Simulation summary

polar orthorhombic (Pca21) ZrO2 with Pb on 9.38% of the cation sites and compensating vacancies on 4.69% of the O sites, stress-free, one quasi-random Zr29Pb3O61 cell | r2SCAN+rVV10 (remark: not checked against measurements) | unit-cell dimension a 5.319 Å | b-axis lattice constant 5.052 Å | c lattice parameter 5.146 Å
AgLi2Sn [F-43m] | RPBE | length of lattice vector a 6.681 Å [observed: a = 6.552 Å (Li2EX series)]
Ruddlesden-Popper-type Ca3Ti2O7, (001) film at 0% biaxial strain, space group Cmc21, the ideal Ruddlesden-Popper cell's axes a ≤ b | DFT (PBEsol) (remark: not checked against measurements) | length of lattice vector a 3.827 Å | b-axis length 3.827 Å | unit cell parameter c 19.253 Å | volume per formula unit 140.97 Å3 | average inter-octahedral bond angle at the shared anions 155.8 °
HfOsSi [Ima2], lattice parameters ordered b > a > c | DFT (r2SCAN) | length of lattice vector a 7.382 Å | cell length b 11.429 Å | unit-cell parameter c 6.635 Å
perovskite SrTiO3, (110) film clamped to the lattice of SrVO3, space group Imm2, pseudocubic axes a ≤ b | r2SCAN+rVV10 (remark: not checked against measurements) | length of lattice vector a 3.885 Å | b-axis length 3.885 Å | unit cell parameter c 3.818 Å | volume per formula unit 57.60 Å3 | average inter-octahedral bond angle at the shared anions 170.3 ° | max(abs(α − 90°), abs(β − 90°), abs(γ − 90°)) 2.0 °
B2 AlIr [Pm-3m] | DFT (r2SCAN) | length of lattice vector a 2.9936 Å [observed: a = 2.988 Å (polycrystal, X-ray diffraction)]
layered hexagonal phase of Ga0.75Sc0.25N with an indium cation fraction of 16.7%, constrained to stay flat, 0 GPa, Ga28Sc12In8N48 quasirandom supercell, single configuration | r2SCAN+rVV10 (remark: not checked against measurements) | unit-cell dimension a 3.482 Å | c lattice parameter 4.635 Å
NbRh3 [Pm-3m] | RPBE | length of lattice vector a 3.913 Å [observed: a = 3.865 Å (L1_2)]
wurtzite AlN with Si on 6.25% of the cation sites and compensating vacancies on 2.08% of the cation sites, (0001) film at -3% biaxial strain, one quasi-random Al44Si3N48 cell | DFT-LDA (remark: not checked against measurements) | unit-cell dimension a 2.988 Å | c lattice parameter 5.021 Å
GaAs [F-43m] | RPBE | length of lattice vector a 5.805 Å [observed: a = 5.65 Å (300 K)]
YZn5 [P6/mmm] | DFT (r2SCAN) | length of lattice vector a 5.271 Å | unit-cell parameter c 4.126 Å [observed: a = 5.185, c = 4.382 Å (diffraction)]
In2LiPt [Fm-3m] | DFT (PBEsol) | length of lattice vector a 6.512 Å